Calculated properties

## trigonal Sc-Mg-Ir compound Sc3MgIr2 [P-3m1, #164]
DFT-r2SCAN results
enthalpy of formation: -0.82 eV per atom

## monoclinic Ca-Pt-In compound Ca2Pt2In [C2/c, #15]
DFT-r2SCAN results
enthalpy of formation: -0.99 eV per atom

## triclinic calcium vanadium oxide Ca2V2O7 [P-1, #2]
r²SCAN+rVV10 results
enthalpy of formation: -3.07 eV per atom
measured: formation enthalpy -3083 kJ/mol, or -2.905 eV/atom (298 K, Kubaschewski's thermochemical tables)

## tetragonal Sc-Mg-In compound Sc3MgIn4 [I4/mmm, #139]
DFT-PBEsol results
enthalpy of formation: -0.43 eV per atom

## rhombohedral magnesium hafnium oxide MgHfO3 [R-3, #148]
r²SCAN+rVV10 results
enthalpy of formation: -3.46 eV per atom

## rhombohedral silver scandium sulfide AgScS2 [R3m, #160]
r²SCANh results
enthalpy of formation: -1.48 eV per atom

## tetragonal rhodium titanium silicide Rh2TiSi [I4/mmm, #139]
DFT-r2SCAN results
enthalpy of formation: -0.95 eV per atom

## stannite CdCu2SiTe4 [I-42m, #121]
HSE06+D3 results
enthalpy of formation: -0.22 eV per atom

## Cu2ZnSiTeS3 [Cm]
DFT-r2SCAN results
enthalpy of formation: -0.53 eV per atom

## orthorhombic rubidium zinc gold sulfide RbZnAuS2 [Cccm, #66]
DFT-r2SCAN results
enthalpy of formation: -0.91 eV per atom

## tetragonal NiP4Si3 [I-42m, #121]
DFT-r2SCAN results
enthalpy of formation: -0.29 eV per atom

## orthorhombic As2Ge3Ti6 [Ibam, #72]
DFT-r2SCAN results
enthalpy of formation: -0.81 eV per atom

## monoclinic Co-Pt compound Co8Pt3 [C2/m, #12]
r²SCAN+rVV10 results
enthalpy of formation: -0.06 eV per atom

## trigonal LaO6RhTe [P312, #149]
r²SCAN+rVV10 results
enthalpy of formation: -1.98 eV per atom

## SrNi3Ga2 [Cmmm]
DFT-r2SCAN results
enthalpy of formation: -0.30 eV per atom

## orthorhombic ordered Sr0.75Ca0.25O [Cmmm, #65]
DFT-r2SCAN results
enthalpy of formation: -3.02 eV per atom

## monoclinic HfO2 [P21/c]
r²SCANh results
enthalpy of formation: -3.83 eV per atom
measured: formation enthalpy -1144.7 kJ/mol (monoclinic, 298 K)

## tetragonal tantalum iron germanide Ta4FeGe [P4/nbm, #125]
DFT-r2SCAN results
enthalpy of formation: -0.25 eV per atom

## monoclinic Pd-Au-Bi compound Pd4AuBi [C2/m, #12]
DFT-r2SCAN results
enthalpy of formation: -0.18 eV per atom

## monoclinic Ti-V-Mo compound TiV6Mo3 [P2_1/m, #11]
DFT-r2SCAN results
enthalpy of formation: -0.07 eV per atom

## tetragonal Nd-Mn-Al compound NdMn4Al8 [I4/mmm, #139]
DFT-r2SCAN results
enthalpy of formation: -0.35 eV per atom

## tetragonal Li-Ir-In compound Li3IrIn4 [I4/mmm, #139]
r²SCAN+rVV10 results
enthalpy of formation: -0.35 eV per atom

## B2 CoHf [Pm-3m, #221]
DFT-r2SCAN results
enthalpy of formation: -0.41 eV per atom
measured: formation enthalpy -85.6 kJ/mol (298 K, direct synthesis calorimetry)

## orthorhombic Zr-Ag-Zn compound Zr3Ag4Zn2 [Cccm, #66]
r²SCAN+rVV10 results
enthalpy of formation: -0.16 eV per atom

## alpha-La2S3
HSE06+D3 results
enthalpy of formation: -2.55 eV per atom
measured: formation enthalpy -1287 kJ/mol (orthorhombic)

## monoclinic Bi3SbSe6 [P2_1/m, #11]
r²SCAN+rVV10 results
enthalpy of formation: -0.38 eV per atom

## orthorhombic Hf-Bi compound HfBi2 [Pnnm, #58]
r²SCAN+rVV10 results
enthalpy of formation: -0.20 eV per atom

## TlLaSe2 [R-3m]
DFT-r2SCAN results
enthalpy of formation: -1.67 eV per atom

## tetragonal scandium tungsten carbide ScWC2 [I4_1/amd, #141]
DFT-r2SCAN results
enthalpy of formation: -0.44 eV per atom

## orthorhombic B4BaO7 [Pmn2_1, #31]
DFT-HSE06 results
enthalpy of formation: -2.71 eV per atom

## Ca2Ge3O8 [C2/m]
DFT-r2SCAN results
enthalpy of formation: -2.36 eV per atom

## monoclinic AsCsTe2 [P2_1/c, #14]
r²SCAN+rVV10 results
enthalpy of formation: -0.56 eV per atom